Simulation summary

| Crystal | Symmetry | Case | experimental value | Theory | Remark | Calculated band gap [eV] |
|---|---|---|---|---|---|---|
| CaTaNO2 | P4/mmm | - | CaTaNO2 (alloy, Pnma): band gap = 2.6 eV | LDA | - | 0.26 |
| SnBrI | Pnma | (001) biaxial strain, ε = +1% | - | HSE06 | - | 3.01 |
| L11 PtCu | R3̄m | - | - | LDA | - | 0.00 |
| NaSbV₄O₁₂ | P1̄ | - | - | HSE06 | - | 2.32 |
| A15 Cr₃Pt | Pm3̄n | (111) biaxial strain, ε = +2.25% | - | rSCAN | - | 0.00 |
| InGa2Al4N7 | R3m | - | - | HSE06 | - | 2.49 |
| InSeCl₇ | P1 | pressurized to 1 GPa | - | r2SCAN0 | - | 5.18 |
| Hf₄TlGaN₂ | P6̄m2 | - | - | SCAN | - | 0.00 |
| A15 Nb₃Al | - | -1.5% axial strain along [001] at fixed cross-section | unstrained Nb3Al (Pm-3n): band gap = 0 eV (a metal, no gap) | HISS | doubtful: the cell isn't fully relaxed | 0.00 |
| Zn2Sb2O7 | C2/m | -1.2% uniaxial strain along [001] | - | HSE06 | - | 3.45 |
| LaAu₂Li₂ | I4/mmm | +1.6% biaxial strain in (001), no Poisson relaxation | - | HSE06 | - | 0.00 |
| RhAgNiAl₅ | P3m1 | pressurized to 2 GPa | - | HSE06 | - | 0.00 |
| hexagonal K3Bi | P63/mmc | - | - | LDA | doubtful: the gap is so narrow that the bands may be crossed or inverted | 0.10 |
| BaY₂S₂ | I4/mmm | - | - | HSE06 | - | 0.00 |
| MgSc₂SnO₆ | R3 | - | - | QSGW | - | 6.93 |
| C₄H₅IN₂O | P1̄ | - | - | HSE06+D3(BJ) | - | 4.59 |
| Ag2InGaGeO6 | C2 | - | - | LDA | - | 0.72 |
| LaCdIn2Al4 | P4/mmm | -1.5% uniaxial strain along [110] | - | r2SCAN | - | 0.00 |
| Rb₂O₈IBr | I4̄m2 | pressurized to 2.5 GPa | - | HSE06 | - | 4.71 |
| C₄H₂₀B₄Cl₂N₂O₆ | P1̄ | - | - | LDA | - | 3.74 |
| CsVN2 | Fd-3m | - | - | Hartree-Fock | - | 7.67 |
| Hf₃Ti₃CoSeS | P6̄ | (0001) biaxial strain, ε = -1.6% | - | HISS+SOC | - | 0.00 |
| Pd₅Li₂Sb | I4/mmm | constrained to the Pd₅Cu₂Sb lattice | - | PBEsol+DMFT | - | 0.00 |
| NbWMn2 | Fm-3m | - | - | HSE06 | - | 0.00 |
| CaLiGa₃ | I4̄m2 | -3% [100] uniaxial strain | - | OFR2 | - | 0.00 |
| In2Ga4AsPSb4 | Cm | - | - | HSE06 | - | 0.00 |
| Ge₂H₂Cl₄ | P2₁/c | - | - | B3PW91 | - | 5.70 |
| Lu3CuO6 | P-1 | +3% uniaxial strain along [010], other dimensions held | - | HSE06 | - | 1.84 |
| Zr₄W | I4/m | - | - | HSE06 | - | 0.00 |
| Zn₂GeVAs₄ | I4̄2m | - | - | PBEsol+DMFT | not the ground state | 0.00 |
| NaInGa₄Se₈ | P4̄2m | - | - | HSE06 | - | 1.58 |
| Ta₂TiSi₃C₆ | P3m1 | +3% biaxial strain in (112̄0), no Poisson relaxation | - | HSEsol | - | 0.00 |